r2SCAN+rVV10 run on trigonal LiCaYN2 (P3m1) finished: V/N = 14.5 Å^3/atom
r2SCAN run on orthorhombic Ra2AuTl (Pmma) finished: V/N = 40.0 Å^3/atom
r2SCAN+rVV10 run on β-VO(PO4) finished: V/N = 11.6 Å^3/atom; vs expt.: volume = 11.87 Å³/atom (diffraction)
HSE06 run on orthorhombic CsCuS (Cmcm) finished: V/N = 39.1 Å^3/atom
r2SCAN run on tetragonal TaVH4 (I41/amd) finished: V/N = 7.1 Å^3/atom
r2SCAN+rVV10 run on BiPO4 (I41/a) finished: V/N = 11.6 Å^3/atom; vs expt.: BiPO4 (P21/m): volume = 13.44 Å³/atom (diffraction)
r2SCAN run on orthorhombic GeS (Pnma) finished: V/N = 22.1 Å^3/atom; vs expt.: volume = 20.48 Å³/atom (diffraction)
PBE run on cubic LiIrZnAl (F-43m) finished: V/N = 13.8 Å^3/atom
r2SCAN+rVV10 run on LiSrGe2 (Pnma) finished: V/N = 22.8 Å^3/atom
r2SCAN run on L12 YAl3 finished: V/N = 19.1 Å^3/atom
r2SCAN run on tetragonal Nb2Sn4Sb (P4/mbm) finished: V/N = 22.8 Å^3/atom
r2SCAN run on orthorhombic SrMg2Hg (Cmcm) finished: V/N = 27.9 Å^3/atom
r2SCAN run on YZn4Al4P8 (P-3m1) finished: V/N = 19.9 Å^3/atom
r2SCAN+rVV10 run on monoclinic KSbSe2 (C2/c) finished: V/N = 32.1 Å^3/atom; vs expt.: KSbSe2 (P-1): volume = 30.48 Å³/atom (diffraction)
r2SCAN run on La2NiH6 (Fm-3m) finished: V/N = 11.0 Å^3/atom
r2SCAN run on tetragonal YSbSe (P4/nmm) finished: V/N = 25.4 Å^3/atom
r2SCAN run on monoclinic ScP3O8F2 (C2) finished: V/N = 18.6 Å^3/atom
r2SCAN run on SrAl2O4 (P63) finished: V/N = 13.7 Å^3/atom; vs expt.: volume = 13.96 Å³/atom (diffraction)
r2SCAN+rVV10 run on hexagonal Li2O2 (P63/mmc) finished: V/N = 7.9 Å^3/atom; vs expt.: volume = 8.37 Å³/atom (diffraction)
r2SCAN run on rhombohedral Ti4C (R-3m) finished: V/N = 14.9 Å^3/atom
r2SCAN run on BaAgGe (P63/mmc) finished: V/N = 28.9 Å^3/atom
r2SCAN run on monoclinic LuSc(BO3)2 (P2/c) finished: V/N = 10.7 Å^3/atom
r2SCAN run on tolovkite (IrSbS) finished: V/N = 18.7 Å^3/atom; vs expt.: IrSbS (Pca21): volume = 18.23 Å³/atom (diffraction)
r2SCAN run on ZrCuGe (I4/mmm) finished: V/N = 16.3 Å^3/atom
PBEsol run on rhombohedral ZrTa2C2 (R-3m) finished: V/N = 13.2 Å^3/atom
r2SCAN run on orthorhombic KBi3O4I2 (Amm2) finished: V/N = 22.9 Å^3/atom
r2SCAN+rVV10 run on Pb2Fe(CN)6 (P-3) finished: V/N = 15.4 Å^3/atom
r2SCAN run on NbSe2 (C2/m) finished: V/N = 23.0 Å^3/atom; vs expt.: NbSe2 (P-6m2): volume = 21.56 Å³/atom (diffraction)
r2SCAN run on orthorhombic LiHCl2 (Pmn21) finished: V/N = 16.9 Å^3/atom
r2SCAN+rVV10 run on monoclinic KP7 (P21/m) finished: V/N = 26.6 Å^3/atom
r2SCAN+rVV10 run on trigonal Sn3SeI2Br2 (P-3m1) finished: V/N = 34.4 Å^3/atom
HSE06+D3 run on CsLuMgS3 (Cmcm) finished: V/N = 26.1 Å^3/atom